- CuInSiS4 (I-4): HSE06 computed minimum direct band gap 2.80 eV
- U3P2S (#164): r²SCAN enthalpy of formation -1.50 eV/atom
- BrS$_{4}$SbW$_{3}$ (P31m): PBE magnetic moment per atom 0.00 μB per atom
- Ba$_{2}$O$_{10}$RbTa$_{3}$ (P4/mmm): HSE06 computed minimum direct band gap 3.84 eV
- NaBiHf2O6 (R3): r²SCAN+rVV10 mean atomic volume 13.2 A^3/atom
- InSe (P2$_{1}$/c): vdW-DF3-opt2 mean atomic volume 26.5 A^3/atom
- F$_{3}$I (Pnma): diffusion Monte Carlo on cohesion (with LDA's fixed nodes, against r²SCAN+rVV10) DMC correction to the cohesive energy -0.21 eV/atom
- LaCu2Sn2 (P4/nmm): r²SCAN shear elastic modulus 26.6 GPa, Young's modulus 72 GPa
- BaGa$_{2}$Pd$_{3}$ (Imma): r²SCAN mean atomic volume 19.2 A^3/atom
- Al$_{3}$Li$_{3}$Mg$_{4}$O$_{10}$ (C2/m): r²SCAN D$_{calc}$ 3.50 g/cm^3, energy relative to the most stable decomposition products 12 meV per atom, cohesive energy E$_{c}$ 5.50 eV/atom
- O$_{3}$SbTl (P-31m): r²SCAN+rVV10 mean atomic volume 22.8 A^3/atom; vs experiment: O3SbTl (P6322): volume 17.40 Å³/atom (diffraction)
- Cu$_{2}$I$_{6}$InNa (C2): r²SCAN+rVV10 mean atomic volume 33.6 A^3/atom
- ZrSeCl (P-1): r²SCAN+rVV10 magnetic moment per atom 0.00 μB per atom
- Al$_{12}$Li$_{4}$Mg$_{12}$Zr (I-43m): r²SCAN magnetic moment per atom 0.00 μB per atom
- As$_{3}$Cr$_{2}$Li (P6$_{3}$/mcm): PBE magnetic moment per atom 0.70 μB per atom
- Cl$_{6}$MnRe (C2): r²SCAN+U mean atomic volume 25.9 A^3/atom